First-principles data

HSE06 hybrid DFT gives rhombohedral Cs3K2AgSb2 (space group R-3m, rhombohedral) a computed band gap of 1.61 eV.

WC predicts that Al3BP3As (space group Pmm2) has a computed band gap of 0.62 eV.

HSE06 hybrid DFT predicts that hexagonal LuAlCO (space group P63mc, hexagonal) has a computed band gap of 2.30 eV.

HSE06 hybrid DFT gives hexagonal ScInS2 (space group P63/mmc, hexagonal) (-4.5% biaxial strain parallel to (0001)) a computed band gap of 0.92 eV.

HSE03 predicts that orthorhombic HfTiNi2W2 (space group Imm2, orthorhombic) has a computed band gap of 0.00 eV.

HISS gives Rh2PdSi2 (space group P4/mbm) a computed band gap of 0.00 eV.

M06-SX gives K2FeGeTe4 (space group I-42m) (-0.5% uniaxial strain along [001]) a computed band gap of 1.09 eV.

EV93 gives trigonal Cd3HgS2Se2 (space group P3m1, trigonal) a computed band gap of 0.69 eV.

optB88-vdW gives trigonal MoVS3Se (space group P3m1, trigonal) a computed band gap of 0.00 eV.

DFT (PBEsol) predicts that tetragonal Ga2AlNP2 (space group I-4m2, tetragonal) (-3.6% biaxial strain parallel to (001)) has a computed band gap of 0.24 eV.

r2SCAN+SOC predicts that tetragonal Sr2BaCd (space group P4mm, tetragonal) has a computed band gap of 0.00 eV.

r2SCAN meta-GGA gives trigonal In2GaP2As (space group P3m1, trigonal) a computed band gap of 0.40 eV.

DFT (PBEsol) gives CaRh2B2 (space group Fddd) a computed band gap of 0.00 eV.

DD-RSH-CAM+SOC gives tetragonal zirconia (space group P42/nmc, tetragonal) (strained +1.5% in shear between [100] and [001]) a computed band gap of 6.80 eV. Experimentally, unstrained ZrO2 (tetragonal, P42/nmc) has a band gap of 5.8 eV.

r2SCAN-L gives rhombohedral Ag3AuSe2 (space group R32, rhombohedral) (-2% [11-20] uniaxial strain) (remark: doubtful: the gap is so narrow that the bands may be crossed or inverted) a computed band gap of 0.07 eV. As measured, unstrained Ag3AuSe2 (I4132) has a band gap of 0.9 eV (powder, diffuse reflectance).

WC gives rhombohedral Cs2SnHgBr6 (space group R-3, rhombohedral) (remark: doubtful: the gap is so narrow that the bands may be crossed or inverted) a computed band gap of 0.08 eV.